{"compound": "Cs₃BrI₂", "space_group": "I4/mmm, No. 139", "system": "under biaxial strain of -1.5% in the (001) plane", "method": "GGA-PBEsol", "remark": "without LO-TO splitting", "maximum zone-center phonon frequency (no LO-TO splitting) [cm-1]": 79}
{"compound": "MnWC₂ (manganese tungsten carbide)", "space_group": "Amm2, No. 38", "method": "PET-OMat-S (machine-learned potential)", "remark": "without LO-TO splitting", "maximum zone-center phonon frequency (no LO-TO splitting) [cm-1]": 897}
{"compound": "KLaHfZrO₆", "space_group": "I4̄, No. 82", "method": "GGA-PBE", "remark": "without LO-TO splitting", "maximum zone-center phonon frequency (no LO-TO splitting) [cm-1]": 774}
{"compound": "Sc-Cu compound ScCu₂", "space_group": "I4/mmm, No. 139", "system": "under biaxial strain of -1.6% in the (001) plane", "method": "GGA-PBE", "remark": "without LO-TO splitting", "maximum zone-center phonon frequency (no LO-TO splitting) [cm-1]": 249}
{"compound": "RbTl2Bi", "space_group": "Fm-3m", "system": "on the lattice of KTl2Bi", "method": "GGA-PBE", "remark": "without LO-TO splitting", "maximum zone-center phonon frequency (no LO-TO splitting) [cm-1]": 95}
{"compound": "cubic STO", "space_group": "Pm3̄m, No. 221", "system": "at 12 gigapascals", "expt.": "SrTiO3 (cubic perovskite, Pm-3m) at ambient pressure: highest zone-centre phonon 546 cm⁻¹ (earlier experimental reports)", "method": "r2SCAN meta-GGA", "remark": "without LO-TO splitting", "maximum zone-center phonon frequency (no LO-TO splitting) [cm-1]": 614}
{"compound": "Pb₂ZrSnO₆ (lead zirconium tin oxide)", "space_group": "P4mm, No. 99", "method": "MACE-MPA-0 (machine-learned potential)", "remark": "without LO-TO splitting", "maximum zone-center phonon frequency (no LO-TO splitting) [cm-1]": 683}
{"compound": "Y₂HfZrO₇ (yttrium hafnium zirconium oxide)", "space_group": "Cm, No. 8", "method": "MACE-MPA-0 (machine-learned potential)", "remark": "without LO-TO splitting", "maximum zone-center phonon frequency (no LO-TO splitting) [cm-1]": 784}
{"compound": "GaSb (gallium antimonide)", "system": "under biaxial strain of +1% in the (001) plane", "expt.": "GaSb (F-43m): highest zone-centre phonon 226 cm⁻¹ (by Raman scattering, on a bulk sample)", "method": "GGA-PBE", "remark": "without LO-TO splitting", "maximum zone-center phonon frequency (no LO-TO splitting) [cm-1]": 211}
{"compound": "wurtzite AlAs", "space_group": "P63mc", "expt.": "AlAs (zinc blende, F-43m): highest zone-centre phonon 363 cm⁻¹ (Raman)", "method": "GFN1-xTB (tight binding)", "remark": "without LO-TO splitting", "maximum zone-center phonon frequency (no LO-TO splitting) [cm-1]": 343}
{"compound": "Y-Pb compound YPb₃", "space_group": "Pm3̄m, No. 221", "system": "at 10 gigapascals", "method": "PET-OMAD-S (machine-learned potential)", "remark": "without LO-TO splitting", "maximum zone-center phonon frequency (no LO-TO splitting) [cm-1]": 154}
{"compound": "zinc blende boron phosphide", "space_group": "F4̄3m, No. 216", "expt.": "highest zone-centre phonon 794 cm⁻¹ (zinc blende, 300 K, Raman scattering)", "method": "DFT-LDA", "remark": "without LO-TO splitting", "maximum zone-center phonon frequency (no LO-TO splitting) [cm-1]": 817}